DFT results

LDA gives the (001) surface of monoclinic LaTaO4 (P21/c) (3.8 Å film) an ionisation energy of 6.21 eV.

PBE predicts that an ultrathin sheet of ordered PtSe₁.₅Te₀.₅ (remark: doubtful) has an ionisation energy of 4.48 eV.

HSE06 gives an orthorhombic Zn₂MgO₃(010) slab (Imm2) (film 19.6 angstroms in thickness) an ionisation energy of 7.11 eV.

PBEsol gives an ultrathin sheet of ordered BiSbSe₀.₅Te₂.₅ an ionisation energy of 5.15 eV.

PBEsol predicts that a 4H-Ge(0001) slab (6.7 Å slab, dangling bonds saturated with H) has an ionisation energy of 4.53 eV.

r2SCAN+rVV10 gives an ultrathin sheet of hexagonal BN (P6̄m2) (4-layer stack) (remark: doubtful) an ionisation energy of 6.10 eV.

HSE06 gives an ultrathin sheet of monoclinic CuTe₂Cl (P2₁/c) (2-layer stack) an ionisation energy of 5.82 eV.

r²SCAN gives an ultrathin sheet of MoTe₂ an ionisation energy of 5.02 eV.

PBEsol predicts that the (11-20) surface of Al2AsSb (R3m) (12.7 Å film) has an ionisation energy of 4.99 eV.

HSE06 gives a rhombohedral SnPbSe₂(112̄0) slab (R3̄m) (film 13.0 angstroms in thickness) an ionisation energy of 4.73 eV.

HSE06 predicts that an ultrathin sheet of monoclinic SnZrS₄ (P2/m) (1-layer-thick film) has an ionisation energy of 7.22 eV.

PBEsol predicts that an orthorhombic TiSiO₄(100) slab (Cmmm) (film 6.2 angstroms in thickness) has an ionisation energy of 7.83 eV.

LDA predicts that an ultrathin sheet of 3R-WS₂ (R3m) (4-layer stack) (remark: doubtful) has an ionisation energy of 5.15 eV. Experiment gives WS2 (R3m) an ionisation energy of 5.74 eV (film, 1 layer).

LDA predicts that neutral molybdenum on the tungsten site (Mo_{W}) in a sheet of Mo₂WS₆ (supercell of 36 atoms) has an ionisation energy of 6.18 eV.

HSE06 predicts that an ultrathin sheet of monoclinic SnHfS₂Se₂ (Pm) (2-layer stack) (remark: doubtful: the step to a band edge, which was taken from another method's bands, may not hold here) has an ionisation energy of 6.52 eV.

HSE06@PBE predicts that the (0001) surface of corundum-type In2O3 (R-3c) (4.9 Å film) has an ionisation energy of 6.75 eV. In the lab, In2O3 (Ia-3) shows an ionisation energy of 8.15 eV.

RPBE predicts that a cubic AlN(110) slab (F4̄3m) (film 12.4 angstroms in thickness) has an ionisation energy of 5.45 eV. As measured, AlN (P63mc) has an ionisation energy of 9.5 eV (air-exposed epitaxial film, unchanged after sputter and anneal, synchrotron ARUPS).

HSE06@PBE predicts that the (0001) surface of ilmenite-type MgSnO3 (R-3) (18.8 Å film) has an ionisation energy of 7.46 eV.

PBE predicts that the (11-20) surface of ZnSiN2 (P3m1) (9.2 Å film) has an ionisation energy of 5.13 eV.

r²SCAN gives the (100) surface of NaAlSi (P4/nmm) (8.1 Å film) an ionisation energy of 3.42 eV.

r²SCAN gives an ultrathin sheet of CdGeCl₆ an ionisation energy of 8.05 eV.

PBE gives an ultrathin sheet of TaSeSI₂ an ionisation energy of 5.04 eV.

LDA gives an ultrathin sheet of 4H-PbI₂ (P6₃mc) (2-layer stack) an ionisation energy of 6.20 eV.

PBE predicts that a monoclinic ordered Hg₀.₂₅Zn₀.₇₅S(010) slab (Cm) (film 9.8 angstroms in thickness) has an ionisation energy of 5.93 eV.